{"formula": "triclinic Cu2FeCl6", "sg": "P-1", "xc": "HSE06", "largest magnitude of the magnetisation integrated over one Fe-centred atomic sphere [μ_B]": 3.93, "largest magnitude of the magnetisation integrated over one Cu-centred atomic sphere [μ_B]": 0.47, "largest magnitude of the magnetisation integrated over one Cl-centred atomic sphere [μ_B]": 0.15}
{"formula": "cubic Sr4ZnTi3O12", "sg": "Im-3m", "xc": "HSE06", "largest magnitude of the magnetisation integrated over one O-centred atomic sphere [μ_B]": 0.23, "largest magnitude of the magnetisation integrated over one Zn-centred atomic sphere [μ_B]": 0.16}
{"formula": "honeycomb sodium iridate", "experiment": "ordered moment 0.22 μB (single crystal, for Ir, single-crystal neutron diffraction)", "xc": "HSE06", "largest magnitude of the magnetisation integrated over one Ir-centred atomic sphere [μ_B]": 0.46, "largest magnitude of the magnetisation integrated over one O-centred atomic sphere [μ_B]": 0.12}
{"formula": "monoclinic MnTiV4O12", "sg": "C2", "xc": "HSE06", "largest magnitude of the magnetisation integrated over one Mn-centred atomic sphere [μ_B]": 4.18, "largest magnitude of the magnetisation integrated over one V-centred atomic sphere [μ_B]": 0.72}
{"formula": "monoclinic Rb2K3WO6", "sg": "C2/m", "xc": "HSE06", "largest magnitude of the magnetisation integrated over one O-centred atomic sphere [μ_B]": 0.25}
{"formula": "tetragonal NiTiMoO6", "sg": "P42nm", "xc": "HSE06", "largest magnitude of the magnetisation integrated over one Ni-centred atomic sphere [μ_B]": 1.70}
{"formula": "rhombohedral CoMn3O8", "sg": "R-3m", "xc": "HSE06", "largest magnitude of the magnetisation integrated over one Mn-centred atomic sphere [μ_B]": 2.69, "largest magnitude of the magnetisation integrated over one Co-centred atomic sphere [μ_B]": 1.04}
{"formula": "triclinic Na4Fe3AlO8", "sg": "P1", "xc": "HSE06", "largest magnitude of the magnetisation integrated over one Fe-centred atomic sphere [μ_B]": 3.79, "largest magnitude of the magnetisation integrated over one O-centred atomic sphere [μ_B]": 0.15}